| Formula | Space group | System | Theory | Remark | Result | measured |
|---|---|---|---|---|---|---|
| WCu2Ni | P4/mmm | on the lattice of WRu2Ni | SOGGA | - | density of states N(E) averaged over approximately EF ± 0.2 eV 1.297 states/eV per atom; mean Fermi velocity ⟨vF⟩ 2.072 10⁵ m/s; spin polarization near the Fermi level -23.39 %; maximum atom-resolved spin moment 0.850 μ_B | - |
| NbNi2 | Immm | - | r2SCAN | - | enthalpy of formation -0.22 eV per atom | - |
| MgHgS2 | P-4m2 | - | LDA | - | computed smallest direct gap 1.101 eV | - |
| Hf6Mo3TlIn2 | Cmmm | - | MS-PBEl | - | computed band gap Eg 0.00 eV | - |
| TaNb7 | P4/mmm | on the lattice of TaW7 | r2SCAN | - | frequency of the lowest Γ-point optical mode (negative values denote imaginary frequencies) 107.1 1/cm | - |
| Ca4Sn2SeO7 | Pm | - | PBEsol | - | computed smallest direct gap 0.340 eV | - |
| YScAl2N4 | R3m | -2.4% biaxial strain in the (10-10) plane | PBEsol | - | strain energy per atom 18.11 meV atom⁻¹; mean in-plane stress (negative in compression) -11.73 GPa | - |
| AlB2-type ScB2 | P6/mmm | -0.8% biaxial strain in the (0001) plane | PBEsol | - | volume per atom 9.7 A^3/atom | unstrained ScB2 (P6/mmm): volume = 10.08 Å³/atom (diffraction) |
| Cs2AuI | P4/mmm | - | BEEF-vdW | - | enthalpy of formation -1.12 eV per atom | - |
| Mg5Zn2O7 | I4/mmm | at 10 GPa | PBEsol | - | volume per atom 9.0 A^3/atom | - |
| Y4NS3 | I4/mmm | - | r2SCAN | - | basal-plane resistivity due to electron-phonon scattering at 300 K 32.83 μΩ-cm; 300 K lattice-scattering resistivity along c 46.26 μΩ-cm; electron-phonon coupling strength λ 0.721; average distance an electron travels between collisions at 300 K 4.451 nm | - |
| Sc2InAlN4 | R-3m | +2% uniaxial strain along [0001], other dimensions held | HSE06 | - | computed band gap Eg 2.59 eV | - |
| PbHgS2 | P3m1 | on the lattice of CdHgS2 | PBEsol | without LO-TO splitting | maximum zone-center phonon frequency (no LO-TO splitting) 325 1/cm | - |
| α-SnS | Pnma | -3.6% biaxial strain in the (010) plane, other dimensions held | MS-B86bl | - | computed band gap Eg 0.77 eV | unstrained SnS (Pnma): band gap = 1.1 eV |
| In5P3Sb2 | I-4m2 | - | HSE06 | - | computed band gap Eg 0.52 eV | - |
| GeNbSi2C3Sn | Cm | - | r2SCAN | - | enthalpy of formation 0.33 eV per atom | - |